We ran AM05 on Co3Ir [#166] and found that its magnetic moment is 1.39 μB/atom.
When Ag3Pd3Sn2 [#6] (same cell size and shape as Ag3Cu3Sn2) is calculated with revPBE, the density of states within about 0.2 eV of the Fermi level is 0.328 states/eV per atom.
When CaGaLi [#187] (biaxially strained by -2.4% in the (0001) plane) is calculated with r²SCAN, the strain normal to the (0001) plane is 1.805 %.
When BGaNSb [#25] is calculated with r²SCAN, the density of states within about 0.2 eV of the Fermi level is 0.284 states/eV per atom.
When NbP [#109] (biaxially strained by -2% in the (110) plane) is calculated with PET-OMat-S (machine-learned potential) (remark: without LO-TO splitting), the highest zone-center phonon is 406 cm-1. In experiments on unstrained NbP (I41md), the highest zone-centre phonon is 391 cm⁻¹ (single crystal, Raman at room temperature).
We ran AM05+U on ordered Cd0.5Zn0.5MnSe2 [#6] (biaxially strained by +3% in the (100) plane) and found that its largest spin moment on one atom is 4.525 μB.
When Fe2Ni [Fd-3m] is calculated with MACE-MPA-0 (machine-learned potential), the volume is 11.8 Å³/atom.
When CoMnNi6 [#123] is calculated with GGA-PBE, the density of states within about 0.2 eV of the Fermi level is 1.145 states/eV per atom, the spin polarisation near the Fermi level is -62.11 % and the largest spin moment on one atom is 3.266 μB.
When a nanosheet of ordered In0.5Ga0.5S is calculated with GGA-PBEsol (remark: doubtful), the electron affinity is 4.20 eV.
We ran EAM (force field) on Fe2CoNi [P3m1] and found that its shear modulus (Hill average) is 41.84 GPa, its Young's modulus (Hill average) is 114.0 GPa, its elastic constant C11 is 204.6 GPa, its elastic constant C12 is 150.3 GPa, its elastic constant C13 is 68.29 GPa and its elastic constant C33 is 261.3 GPa.
When MnCoB4 [Pmm2] (+1.2% biaxial strain in the (001) plane) is calculated with revPBE, the calculated band gap is 0.00 eV.
We ran HSE06@PBE on orthorhombic ZnSiN2 [Pna21] (+2% biaxial strain in the (010) plane) and found that its calculated band gap is 4.44 eV.
We ran MACE-MPA-0 (machine-learned potential) on AsO5P [#9] and found that its shear modulus (Hill average) is 16.83 GPa and its Young's modulus (Hill average) is 42.84 GPa.
When Fe2PdRu [#123] is calculated with GGA-PBE (remark: not the ground state), the density of states within about 0.2 eV of the Fermi level is 1.533 states/eV per atom, the spin polarisation near the Fermi level is -30.49 % and the largest spin moment on one atom is 2.989 μB.
We ran GGA-PBEsol on NbO4Ru [#65] and found that its density of states within about 0.2 eV of the Fermi level is 0.685 states/eV per atom, its spin polarisation near the Fermi level is -12.72 % and its largest spin moment on one atom is 0.123 μB.
We ran PBE+D3(BJ) on Mg2S2Sb [#194] (remark: without LO-TO splitting) and found that its highest zone-center phonon is 402 cm-1.